Calculated properties

Task: estimate the DFT (r2SCAN) result for GeO₆Rb₂Te in R3, no. 146.
Answer: incompressibility 69 GPa

Q: What does r2SCAN+rVV10 give for kyawthuite (bismuth antimonate) in C2/c, no. 15?
A: The ρ is 8.48 g/cm^3, the E_hull (compound itself excluded from the hull) is -81 meV/atom and the E_coh is 4.38 eV per atom.

Task: estimate the DFT (r2SCAN) result for cubic hafnium(IV) nitride in I4̄3d, no. 220.
Answer: shear modulus 117 GPa and tensile modulus 297 GPa

Task: estimate the DFT (r2SCAN) result for LaCuZn intermetallic in P6̄2m, no. 189.
Answer: average formation energy E_f for a vacancy set 0.49 eV

Task: estimate the G0W0@r2SCAN (with r2SCAN's spin-orbit coupling added) result for HgO₆Pb₂S in P1̄, no. 2.
Answer: calculated smallest direct gap from G0W0 with spin-orbit coupling 4.67 eV and calculated energy of the minimum direct gap above E_g in G₀W₀ with SO coupling 0.12 eV

Q: What does a Pourbaix diagram (r2SCAN+rVV10, with tabulated energies of ions and oxides) give for AsGeTe₂ in P4/mmm, no. 123 (pH: 7)?
A: The Pourbaix decomposition energy at pH 7 and 1.23 V is 4.45 eV per atom, the atomic fraction lost to dissolution or gas evolution at pH 7 and 1.23 V (excluding O and H) is 100 % and the volume of oxygen-bearing solid decomposition products relative to the original volume at 1.23 V and pH 7 is 0.0.

Task: estimate the an estimate of Ce³⁺'s light (r2SCAN+U ΔSCF and a learned potential's force constants, scaled to measurement) result for Na2GdCl5 in Pnma.
Answer: predicted energy of the 5d–4f luminescence of Ce³⁺ 3.58 eV

Task: estimate the r2SCAN+rVV10 result for the barium strontium titanium oxide Ba₂SrTi₂O₇ in I4/mmm, no. 139.
Answer: formation energy from the elements -3.42 eV per atom

Q: What does DFT (r2SCAN) give for NaInW2O8 in P2/c?
A: The incompressibility is 94 GPa.

Task: estimate the HSE06, as a correction to r2SCAN+rVV10 result for the (120) surface of beta-sodium gallate.
Answer: HSE06-calculated ionization energy (IE) 7.42 eV and electron affinity χ calculated with HSE06 2.73 eV

Task: estimate the r2SCAN+rVV10 result for the (101̄7) surface of Ca₂Pd₃Cu intermetallic in R3̄m, no. 166.
Answer: workfunction 3.27 eV

Q: What does r2SCAN+U give for NaFeO2 in Pna21?
A: The ρ is 3.39 g/cm^3 and the E_hull (compound itself excluded from the hull) is -52 meV/atom.
When NaFeO2 (Pna21) is measured, the density is 3.36 g/cm³ (β, orthorhombic, calculated from X-ray cell).

Task: estimate the DFT (r2SCAN) result for Nd2InTe in Fm-3m.
Answer: ρ 7.43 g/cm^3, E_hull (compound itself excluded from the hull) 384 meV/atom and electronic density of states at the Fermi level N(E_F) 1.06 per eV per atom

Task: estimate the DFT (r2SCAN) result for cinnabar-type HgSe in P3221.
Answer: total magnetic moment per atom 0.00 μB/atom

Q: What does DFT (r2SCAN) give for BrClK₂ in R3̄m, no. 166?
A: The ρ is 2.40 g/cm^3, the E_hull (compound itself excluded from the hull) is 3 meV/atom and the E_coh is 3.19 eV per atom.

Task: estimate the DFT (r2SCAN) result for GdAl3 in Pm-3m.
Answer: net transport spin polarization along the majority-spin direction 0.00 %, ω_p,min over all directions 4.96 eV, maximum directional plasma frequency ω_p,max 4.96 eV, ρλ figure of merit 17.3 10⁻¹⁶ Ω m², best-axis ρλ product 17.3 10⁻¹⁶ Ω m² and ρλ along the worst axis 17.3 10⁻¹⁶ Ω m²

Task: estimate the DFT (r2SCAN) result for magnesite (MgCO3) in R-3c.
Answer: formation energy from the elements -2.22 eV per atom
In experiments on it, the formation enthalpy is -1095.8 kJ/mol (magnesite, 298.15 K).

Task: estimate the r2SCAN+rVV10 result for stannite Cu2ZnSiTe4 in I-42m.
Answer: V/N 26.2 Å^3/atom

Q: What does r2SCAN+rVV10 give for the (001) surface of scheelite-type zirconium germanate?
A: The VBM depth below vacuum is 7.85 eV.

Q: What does r2SCAN+U with 0 eV on Mn give for tetragonal spinel manganese(II,III) oxide (u: Mn 0)?
A: The OER overpotential is 0.42 V, the ΔG_O* − ΔG_OH* is 1.61 eV and the OH adsorption free energy is 0.84 eV.

Task: estimate the DFT (r2SCAN) result for the (013) surface of molybdenum cobalt boride Mo₂CoB₂ in Immm, no. 71 (no spin).
Answer: workfunction 4.68 eV

Task: estimate the DFT (r2SCAN) result for the iron cobalt germanide Fe₆CoGe in R3̄m, no. 166.
Answer: ρ 8.21 g/cm^3, E_hull (compound itself excluded from the hull) 20 meV/atom, E_coh 4.65 eV per atom and electronic density of states at the Fermi level N(E_F) 0.55 per eV per atom

Q: What does r2SCAN+rVV10 give for CaHg3Se4 in P-43m?
A: The ρ is 6.54 g/cm^3, the E_hull (compound itself excluded from the hull) is 136 meV/atom and the E_coh is 2.54 eV per atom.

Q: What does r2SCAN+rVV10 give for the (101̄0) surface of sodium calcium aluminum antimonide Na₃Ca₃AlSb₄ in P6₃mc, no. 186?
A: The depth of the conduction band minimum below the vacuum level in semilocal DFT is 2.04 eV and the E_vac − E_VBM (semilocal DFT) is 2.64 eV.